Calculated properties

Compound & Symmetry & System & Functional & Average volume per atom [Å^3/atom] & experiment \\
\hline
Al3 As1 Ga2 Sb4 & Cm, no. 8 & -2% uniaxial strain along [010] & r²SCAN & 28 & - \\
C$_{15}$H$_{10}$O$_{2}$ & P$\bar{1}$, no. 2 & at 1 GPa & r2SCAN+D3(BJ) & 9 & C15H10O2 (P-1) at ambient pressure: volume = 9.78 Å³/atom (296 K, diffraction) \\
Co1 Fe3 Ni2 Pt2 & Pmmm, no. 47 & +1.5% uniaxial strain along [100] & EAM (force field) & 12 & - \\
Cu2InBS4 & I-4 & - & r²SCAN & 17 & - \\